First-principles data

manganese difluoride (space group Pmn2_1, No. 31) / r²SCAN+U / volume per atom: 11.9 Å^3/atom; vs measured: MnF2 (P42/mnm): volume = 13.10 Å³/atom (diffraction)
Mn2TlAsTe (space group P4/nmm) / r²SCAN+rVV10 / volume per atom: 25.5 Å^3/atom
TlCsTe2 (space group I4/mcm, No. 140) / HSE06 hybrid DFT / volume per atom: 41.7 Å^3/atom
Th5Si3N (space group P6_3/mcm, No. 193) / r2SCAN meta-GGA / volume per atom: 23.8 Å^3/atom
VCa4O5 (space group C2/m, No. 12) / r²SCAN+U / volume per atom: 12.9 Å^3/atom
CoKO3 (space group Pm-3m, No. 221) / r2SCAN meta-GGA / volume per atom: 11.0 Å^3/atom
MnZrNb2O8 (space group P2) / r²SCAN+U / volume per atom: 11.9 Å^3/atom
ThAsN (space group P4/nmm, No. 129), without spin polarization / r²SCAN+rVV10 / volume per atom: 20.9 Å^3/atom
V2LiO5 (space group Cmc2_1, No. 36) / r²SCAN+U+rVV10 / volume per atom: 12.3 Å^3/atom; vs measured: V2LiO5 (Cmcm): volume = 12.53 Å³/atom (diffraction)
ReMoKO6 (space group F-43m, No. 216) / r2SCAN meta-GGA / volume per atom: 12.5 Å^3/atom
NiCu2 (space group Immm) / r2SCAN meta-GGA / volume per atom: 11.0 Å^3/atom
Fe2Na4SiAs4 (space group I-42m, No. 121) / r2SCAN meta-GGA / volume per atom: 21.1 Å^3/atom
Zn11Pd6Ba2 (space group R-3m, No. 166) / r2SCAN meta-GGA / volume per atom: 17.1 Å^3/atom
BaHf(BO3)2 (space group R-3) / DFT (PBE) / volume per atom: 13.4 Å^3/atom; vs measured: BaHf(BO3)2 (R3c): volume = 13.00 Å³/atom (295 K, diffraction)
Sb4Te3 (space group R-3m, No. 166) / r²SCAN+rVV10 / volume per atom: 32.2 Å^3/atom
Ac5SbSe4 (space group I4/mmm, No. 139) / r²SCAN+rVV10 / volume per atom: 32.7 Å^3/atom
Cu2PbLiF7 (space group Cc, No. 9) / HSE06 hybrid DFT / volume per atom: 13.7 Å^3/atom
Fe2GeSe4 (space group Pmn2_1, No. 31) / r2SCAN meta-GGA / volume per atom: 24.4 Å^3/atom
Fe5O4H4F6 (space group P-1, No. 2) / r²SCAN+U / volume per atom: 10.2 Å^3/atom
Os2Ni3O8 (space group P1, No. 1) / r²SCAN+U / volume per atom: 10.3 Å^3/atom
RbScS2 (space group R-3m) / r2SCAN meta-GGA / volume per atom: 24.4 Å^3/atom; vs measured: volume = 23.98 Å³/atom (293 K, diffraction)
TcCoO3 (space group R3, No. 146) / r2SCAN meta-GGA / volume per atom: 10.6 Å^3/atom
K2Cs2OI2 (space group I4/mmm, No. 139) / r²SCAN+rVV10 / volume per atom: 38.9 Å^3/atom
Fe2BaP2 (space group I4/mmm, No. 139) / DFT (PBE) / volume per atom: 17.9 Å^3/atom; vs measured: volume = 18.35 Å³/atom (diffraction)